First-principles data

Task: estimate the DFT-PBEsol result for cubic LiAuTe (lithium gold telluride) (F-43m) (remark: without LO-TO splitting).
Answer: top optical phonon 234 cm-1

Task: estimate the PBEsol+D3 result for tetragonal Cs2ZnCl4 (cesium zinc chloride) (I4/mmm) (remark: without LO-TO splitting).
Answer: top optical phonon 232 cm-1

Task: estimate the r²SCAN+D3(BJ) result for orthorhombic PNO2F6 (Cmmm) (under an applied pressure of 0.5 GPa) (remark: without LO-TO splitting).
Answer: top optical phonon 2455 cm-1

Task: estimate the PET-OMAD-S (machine-learned potential) result for tetragonal CaCdSi (calcium cadmium silicide) (P4/nmm) (remark: without LO-TO splitting).
Answer: top optical phonon 269 cm-1

Q: What does DFT-r2SCAN give for Cr2Mn3Al (P4/mmm) (at 5 GPa) (remark: without LO-TO splitting)?
A: The top optical phonon is 405 cm-1.

Task: estimate the DFT-HSE06 result for beta-cristobalite SiO2 (I-42d) (biaxially strained by +4.5% in the (110) plane) (remark: without LO-TO splitting).
Answer: top optical phonon 1173 cm-1
In experiments on unstrained SiO2 (P42/mnm), the highest zone-centre phonon is 966.2 cm⁻¹ (Raman).

Task: estimate the DFT-PBEsol result for BaZnInGa2 (Imm2) (remark: without LO-TO splitting).
Answer: top optical phonon 191 cm-1

Task: estimate the DFT-HSE06 result for Ti3GaC (Cmcm) (remark: without LO-TO splitting).
Answer: top optical phonon 655 cm-1

Task: estimate the SevenNet-0 (machine-learned potential) result for open-framework Si (Si24) (biaxially strained by +0.5% in the (010) plane) (remark: without LO-TO splitting).
Answer: top optical phonon 428 cm-1
In the lab, unstrained Si (Fd-3m) shows a highest zone-centre phonon of 523 cm⁻¹ (298 K, Raman scattering).

Q: What does DFT-PBEsol give for monoclinic Na2CdSnSTe3 (Cm) (using the Na2ZnSnSTe3 cell parameters) (remark: without LO-TO splitting)?
A: The top optical phonon is 320 cm-1.

Q: What does MACE-MPA-0 (machine-learned potential) give for KY2NbO6 (R3) (remark: without LO-TO splitting)?
A: The top optical phonon is 650 cm-1.

Q: What does PET-OMat-S (machine-learned potential) give for tetragonal PtRuNi2Si2 (platinum ruthenium nickel silicide) (P4mm) (remark: without LO-TO splitting)?
A: The top optical phonon is 429 cm-1.

Task: estimate the DFT-PBEsol result for hexagonal Ru2Si (ruthenium silicide) (P-62m) (remark: without LO-TO splitting).
Answer: top optical phonon 469 cm-1

Q: What does rVV10 give for rhombohedral GeBi2Se4 (R-3m) (remark: without LO-TO splitting)?
A: The top optical phonon is 173 cm-1.

Q: What does CHGNet 0.3.0 (machine-learned potential) give for rhombohedral ordered CdS0.2Te0.8 (R3m) (ε_[1-100] = -1.6%, uniaxial) (remark: without LO-TO splitting)?
A: The top optical phonon is 192 cm-1.

Q: What does PBEsol+D3(BJ)-ATM give for tetragonal InSn intermetallic (P4/mmm) (under an applied pressure of 4 GPa) (remark: without LO-TO splitting)?
A: The top optical phonon is 128 cm-1.

Task: estimate the DFT-r2SCAN result for monoclinic Sr2N2Cl (C2/c) (remark: without LO-TO splitting).
Answer: top optical phonon 1265 cm-1

Task: estimate the PET-OMAD-S (machine-learned potential) result for trigonal SrMgAg2Ga2 intermetallic (P-3m1) (remark: without LO-TO splitting).
Answer: top optical phonon 215 cm-1

Task: estimate the DFT-r2SCAN result for rhombohedral AuCuF6 (gold copper fluoride) (R-3) (remark: without LO-TO splitting).
Answer: top optical phonon 556 cm-1

Q: What does DFT-PBEsol give for Ba3PtO4 (I4/mmm) (+1% biaxial strain in the (001) plane, other dimensions held) (remark: without LO-TO splitting)?
A: The top optical phonon is 601 cm-1.

Q: What does DFT-r2SCAN give for C49 ZrSi2 (under an applied pressure of 9 GPa) (remark: without LO-TO splitting)?
A: The top optical phonon is 487 cm-1.

Task: estimate the HISS result for MgO2 (Pa-3) (-4.5% biaxial strain in the (001) plane) (remark: without LO-TO splitting).
Answer: top optical phonon 1082 cm-1

Q: What does PET-MAD-S 1.6 (machine-learned potential) give for Cd2ZnSeTe2 (I-4m2) (on the lattice of Hg2ZnSeTe2) (remark: without LO-TO splitting)?
A: The top optical phonon is 186 cm-1.

Q: What does DFT-HSE06 give for c-BN (ε_[001] = +1.2%, uniaxial) (remark: without LO-TO splitting)?
A: The top optical phonon is 1075 cm-1.
Experiment gives unstrained BN (zinc blende (cubic), F-43m) a highest zone-centre phonon of 1056 cm⁻¹ (Raman scattering).

Task: estimate the DFT-HSE06 result for rhombohedral CaReF6 (calcium rhenium fluoride) (R-3) ((11-20) in-plane biaxial strain of +2%, no out-of-plane cell relaxation) (remark: without LO-TO splitting).
Answer: top optical phonon 651 cm-1

Q: What does DFT-PBEsol give for tetragonal Ca4SnTe5 (calcium tin telluride) (I4/mmm) (remark: without LO-TO splitting)?
A: The top optical phonon is 185 cm-1.

Task: estimate the SevenNet-l3i5 (machine-learned potential) result for Mo2GeSi3 (Amm2) (remark: without LO-TO splitting).
Answer: top optical phonon 441 cm-1

Q: What does DFT-HSE06 give for MnNiPtAl (F-43m) (remark: doubtful: the run may have ended in a false, metastable or unconverged electronic or spin state; without LO-TO splitting)?
A: The top optical phonon is 274 cm-1.

Task: estimate the DFT-PBEsol result for hexagonal Pd6GeSi2 (P-6) (remark: without LO-TO splitting).
Answer: top optical phonon 370 cm-1

Task: estimate the rVV10 result for rhombohedral ZrTe2 (zirconium telluride) (R-3m) (remark: without LO-TO splitting).
Answer: top optical phonon 208 cm-1

Q: What does PET-MAD-S 1.6 (machine-learned potential) give for V2S3 (R-3c) (at 4 GPa) (remark: without LO-TO splitting)?
A: The top optical phonon is 454 cm-1.

Task: estimate the PET-OMat-S (machine-learned potential) result for Ga3AlN2P2 (P3m1) (remark: without LO-TO splitting).
Answer: top optical phonon 668 cm-1